DFT results

tetragonal thallium mercury tin selenide Tl<sub>2</sub>HgSnSe<sub>4</sub> (#121)
functional: r2SCAN+rVV10
calculated VBM–CBM gap: 0.81 eV
experiment: band gap = 1.26 eV

orthorhombic TaCu<sub>3</sub>Te<sub>2</sub>Se<sub>2</sub> (#35)
functional: r2SCAN meta-GGA
average volume per atom: 24.6 Å3/atom

triclinic silver tin fluoride AgSnF<sub>6</sub> (#2)
functional: HSEsol
formation enthalpy: -2.05 eV atom⁻¹

orthorhombic HoBr<sub>2</sub>F (#63)
functional: r2SCAN+rVV10
crystal density: 5.41 g/cm^3
energy relative to competing phases: 68 meV per atom

fluorite cadmium(II) fluoride (#225)
functional: r2SCAN meta-GGA
κ<sub>L</sub> along a at 300 K (BTE, r2SCAN): 4.46 W/(m·K)
κ<sub>L</sub> along b at 300 K (r2SCAN, phonon BTE): 4.46 W/(m·K)
phonon thermal conductivity along the c axis at 300 K from r2SCAN Boltzmann transport calculations: 4.46 W/(m·K)
mean free path above which phonons carry half of the heat at 300 K (Boltzmann transport, r²SCAN): 3.4 nm
direction-averaged phonon thermal conductivity of the isotopically pure crystal at 300 K from the Boltzmann transport equation with r2SCAN: 4.48 W/(m·K)
proportion of heat-carrying phonon scattering due to four-phonon interactions in an r2SCAN BTE calculation at 300 K: 8.9 %
experiment: thermal conductivity = 4.4 W/(m K) (300 K, steady-state longitudinal heat flow), thermal conductivity = 4.3 W/(m K) (300 K)

CaPd2As (Pnma), (100) surface
functional: r2SCAN meta-GGA
E<sub>vac</sub> − E<sub>F</sub>: 2.74 eV

monoclinic dysprosium iridium selenide Dy<sub>6</sub>IrSe<sub>5</sub> (10-1) surface (#12)
functional: r2SCAN meta-GGA
E<sub>vac</sub> − E<sub>F</sub>: 3.02 eV

rhombohedral bismuth scandium selenide BiScSe<sub>2</sub> (#166)
functional: r2SCAN+rVV10
crystal density: 6.29 g/cm^3
energy relative to competing phases: 96 meV per atom
cohesive energy: 4.27 eV atom⁻¹
density of states at the Fermi energy: 0.15 per eV per atom

cubic CuAgZn<sub>2</sub> intermetallic (#225)
functional: r2SCAN meta-GGA
G-modulus: 25 GPa
elastic modulus: 69 GPa

monoclinic sodium strontium phosphide Na<sub>2</sub>Sr<sub>3</sub>P<sub>4</sub> (#14)
functional: r2SCAN+rVV10
lattice thermal conductivity along the most conductive direction at 300 K (BTE, r2SCAN): 2.38 W/(m·K)

Pb2MgO5 (Cmcm)
functional: r2SCAN meta-GGA
average volume per atom: 14.6 Å3/atom

tetragonal Ti<sub>5</sub>Ir<sub>3</sub> intermetallic (#123)
functional: r2SCAN meta-GGA
calculated VBM–CBM gap: 0.00 eV

tetragonal ZnBeSi<sub>2</sub>P<sub>4</sub> (#82)
functional: Boltzmann equation in r2SCAN
Wigner coherence term as a fraction of the total lattice thermal conductivity at 300 K (r2SCAN, Boltzmann transport): 0.17 %
highest-to-lowest directional ratio of lattice thermal conductivity κ<sub>l</sub> at 300 K obtained by solving the BTE with r2SCAN force constants: 1.08
lattice thermal conductivity along the least conductive direction at 300 K (r2SCAN): 37.65 W/(m·K)
mean phonon Γ/ω at 300 K (r2SCAN BTE): 0.37 %
direction-averaged lattice contribution to the thermal conductivity at 300 K from Boltzmann transport theory at the r2SCAN level: 39.59 W/(m·K)

tetragonal gallium zirconium selenide GaZrSe (#129)
functional: r2SCAN meta-GGA
total magnetic moment per atom: 0.00 Bohr magnetons per atom

TaFeGe (Pnma)
functional: r2SCAN meta-GGA
average volume per atom: 14.5 Å3/atom

orthorhombic lead(II) selenide (#63)
functional: rev-vdW-DF2
calculated VBM–CBM gap: 0.72 eV
experiment: PbSe (halite, Fm-3m): band gap = 0.26 eV (298 K)

NiPdTe (Pnma)
functional: r2SCAN+rVV10
plasma energy along the a direction: 3.12 eV
ω<sub>p</sub>,b: 4.34 eV
plasma energy along the c direction: 3.12 eV
free-carrier plasma frequency along the direction where it is highest: 4.34 eV

rhombohedral ordered Ba<sub>0.5</sub>Sr<sub>0.5</sub>O (#166)
functional: r2SCAN with the gap of HSE06, with independent particles
Im(ñ) of the film at 193 nm: 0.41
n (film, λ = 193 nm): 2.18

orthorhombic indium aluminum phosphide In<sub>2</sub>AlP<sub>3</sub> (#44)
functional: r2SCANh
average volume per atom: 23.7 Å3/atom

orthorhombic manganese iridium oxide MnIrO<sub>4</sub> (#65), temperature: 300
functional: Boltzmann equation in r2SCAN
mean phonon Γ/ω (r2SCAN, 300 K): 0.9 %
Wigner coherence term as a fraction of the total lattice thermal conductivity at 300 K (r2SCAN, Boltzmann transport): 0.00 %

Cu2Ga2Se3S (C2)
functional: r2SCAN+rVV10
G-modulus: 34 GPa
elastic modulus: 88 GPa

rhombohedral scandium iron boride Sc<sub>3</sub>Fe<sub>7</sub>B<sub>2</sub> (#166)
functional: r2SCAN meta-GGA
hyperbolic bandwidth: 0.00 eV
C* value in CIELAB colour space: 3
color coordinate L*: 79
a*: 2
CIE b*: 3
lowest plasma energy E<sub>p</sub> over electric-field directions: 2.32 eV

orthorhombic silver selenate (#70)
functional: r2SCAN+rVV10
incompressibility: 72 GPa

orthorhombic SrPdIn<sub>4</sub> intermetallic (#63)
functional: r2SCAN meta-GGA
ρ(300 K) for 8 nm × 8 nm wire (r2SCAN, SOC-corrected where applicable): 28.6 micro-ohm cm
electron Drude lifetime τ<sub>D</sub> at T = 300 K from r2SCAN, with spin–orbit correction if any: 9.7 fs
Ziman resistivity ρ<sub>e</sub>-ph at T = 77 K (r²SCAN plus SOC correction, if any): 4.35 micro-ohm cm
bare plasma frequency from the r2SCAN functional, after any correction for spin-orbit effects: 5.01 eV
d ln ρ<sub>e</sub>-ph/dT at T = 300 K (r2SCAN, SOC-corrected where applicable): 0.342 % per K
electrical resistivity anisotropy ratio (max/min): 1.95

tetragonal SnBiO<sub>2</sub>Br (#107)
functional: HSE06+D3
calculated VBM–CBM gap: 2.07 eV

InGa2Te3 (C2/m)
functional: HSE06+D3
remark: relaxed again to an a axis 7% shorter than its try's, with a line 99% as strong at 173 cm⁻¹
ν (strongest IR line, HSE06): 182 cm^-1

hexagonal tantalum nickel silicide Ta<sub>2</sub>Ni<sub>3</sub>Si (10-10) surface (#194)
functional: r2SCAN meta-GGA
E<sub>surf</sub>: 2.89 J m-2

orthorhombic Sn<sub>2</sub>Ni<sub>3</sub>
functional: linear response in r2SCAN
electron-phonon coupling strength: 0.226

orthorhombic Ti<sub>3</sub>CN<sub>2</sub> (105) surface (#71)
functional: r2SCAN meta-GGA
E<sub>surf</sub>: 1.91 J m-2

monoclinic strontium zinc uranium oxide Sr<sub>2</sub>ZnUO<sub>6</sub> (#14)
functional: r2SCAN meta-GGA
crystal density: 6.89 g/cm^3
energy relative to competing phases: 35 meV per atom
cohesive energy: 5.77 eV atom⁻¹

monoclinic strontium zirconium telluride SrZr<sub>4</sub>Te<sub>8</sub> (#12)
functional: DFT (PBEsol)
formation enthalpy: -1.00 eV atom⁻¹

HfTiSi4 (Amm2)
functional: r2SCAN meta-GGA
crystal density: 6.17 g/cm^3
energy relative to competing phases: 11 meV per atom
cohesive energy: 5.50 eV atom⁻¹
density of states at the Fermi energy: 0.19 per eV per atom